Q: What does HSE06+D3 give for OF$_2$ (Aea2)?
A: The theoretical band gap is 6.2 eV.

Task: estimate the r2SCAN+rVV10 result for OsK$_2$F$_6$ (P-3m1).
Answer: highest vibration at Γ, without the longitudinal shift 622 cm⁻¹, frequency of the strongest infrared line 549 cm⁻¹, share of the strongest infrared line in the strength of all 52 %, strength of the strongest infrared line 869 km/mol per formula unit and strength per volume of all the infrared lines 13.03 km/mol per Å³

Q: What does r2SCANh, of the electrons alone, at long wavelengths give for WMg$_5$C$_4$ (Pmmn)?
A: The birefringence is 0.192 and the refractive index is 2.730.

Task: estimate the PBE0 result for Ta$_2$Sr$_2$O$_7$ (Fd-3m).
Answer: static permittivity 103

Q: What does r2SCAN meta-GGA give for HfScTe$_3$ (Imm2)?
A: The net moment is 0.0 μB per atom.

Task: estimate the r2SCAN meta-GGA result for rhombohedral Al4C3 (R-3m).
Answer: lattice thermal conductivity along a at 300 K by the Boltzmann equation in r2SCAN 28.55 W/(m K), lattice thermal conductivity along b at 300 K by the Boltzmann equation in r2SCAN 28.55 W/(m K), lattice thermal conductivity along c at 300 K by the Boltzmann equation in r2SCAN 28.27 W/(m K), free path beyond which half of the heat is carried at 300 K by the Boltzmann equation in r2SCAN 53.7 nm, mean lattice thermal conductivity with one isotope of each element at 300 K by the Boltzmann equation in r2SCAN 28.50 W/(m K) and share of the heat-carrying phonons' scattering that is by four-phonon collisions at 300 K by the Boltzmann equation in r2SCAN 4.0 %

Task: estimate the r2SCAN meta-GGA result for Ti$_5$O$_9$ (C2/m).
Answer: volume 11 Å³ per atom
Measurements on Ti5O9 (P-1) find a volume of 10.61 Å³/atom (diffraction).

Task: estimate the r2SCAN meta-GGA result for Be$_7$GeN$_6$ (C222).
Answer: shear modulus 200 GPa and Young's modulus 460 GPa